At the AM05 level, Ti7C3N4 in R-3m, #166 shows an electronic density of states near the Fermi level (within about 0.4 eV) of 0.331 states/eV per atom. At the B3PW91 level, ordered PbS0.5Se0.5 in Pm, #6 shows a calculated largest E_g near the Fermi energy of 1.302 eV and a calculated electronic gap between occupied and empty levels of 1.302 eV. Experiment gives PbS0.5Se0.5 (alloy, Fm-3m) a band gap of 0.33 eV (300 K). At the HSE12s level, Mg3CuAl3Ge2 in P-62m, #189 shows a volume of 17.5 Å³ per atom. According to r²SCAN, the MoAl(001) surface in Fd-3m, #227 (d_slab = 6.2 Å) has an electronic density of states near the Fermi level (within about 0.2 eV) of 0.564 states/eV per atom. At the r2SCAN+rVV10 level, indium-site tin (site 2 of 6) in In6GaN2As5 in Cm, #8 (on 1 of 18 sublattice sites) shows an electronic density of states near the Fermi level (within about 0.4 eV) of 0.082 states/eV per atom. According to MACE-MPA-0 (machine-learned potential), ScPd2Ni in P4/mmm, #123 has a shear modulus (VRH average) of 63.37 GPa, an E_VRH of 165.0 GPa, an elastic constant C11 of 207.6 GPa, an elastic constant C12 of 108.0 GPa, an elastic constant C13 of 108.0 GPa and an elastic constant C33 of 185.6 GPa. According to r²SCAN, the In3Al2P3As2(100) surface in Imm2, #44 (d_slab = 8.2 Å) has a surface energy γ of 0.73 J/m2. According to HSE12s, a sheet of P2S3 in Pmn21 (4 layers) has a VBM depth below vacuum of 6.73 eV.